trigonal PbGeSi₄ [P3m1], neutral silicon vacancy (site 1 of 4), 24-atom cell, from the pure elements; r²SCAN; ΔE_f: 2.5 eV
δ-gallium monoselenide, 2D slab, 3 layers; PBE+D3(BJ); mean nearest-neighbour distance: 2.468 angstrom; vertical height h between the lowest and highest atoms: 20.77 angstrom; average layer spacing d_avg: 7.968 angstrom
LiIrGa₂, slab model of the (110) surface, about 8 Å thick, with Cd for the outermost Li; GGA-PBEsol; mean nearest-neighbour distance: 2.590 angstrom; vertical height h between the lowest and highest atoms: 8.348 angstrom; shortest interatomic distance between a substituted site and the remainder of the film: 2.793 angstrom
rhombohedral antimony tritelluride [R-3m], neutral tellurium vacancy (3-fold site), under +3% of biaxial strain in the (0001) plane, 35-atom cell; PBE0@PBE; theoretical widest band gap in the vicinity of the Fermi level: 0.975 eV; theoretical E_gap (HOMO-LUMO): 0.975 eV; vs expt.: undoped Sb2Te3 (tetradymite, R-3m): band gap 0.3 eV (298 K)
Be2ZnF6 [C222]; SevenNet-l3i5+D3(BJ) (machine-learned potential) (remark: doubtful: the cell and its end members may not have kept one structure); mixing enthalpy with respect to P6222 BeF₂ and P6222 ZnF₂: -5.364 meV per atom
2H-lead diiodide [P-3m1]; CHGNet 0.3.0+D3(BJ) (machine-learned potential) (remark: doubtful: it relaxed to a cell whose proportions differ from the given one's by over 8%); volume per atom: 42 Å³/atom; vs expt.: volume 41.79 Å³/atom (diffraction)
β-indium(II) selenide, 2D slab, 2 layers; r²SCAN+D3(BJ); EA: 4.5 eV; vs expt.: InSe (layered, R3m): electron affinity 4.45 eV (few layers)
tetragonal hafnium dioxide [P4₂/nmc], (100) facet, 3.6 Å film; GGA-PBEsol; surface energy per unit area: 1.0 J m⁻²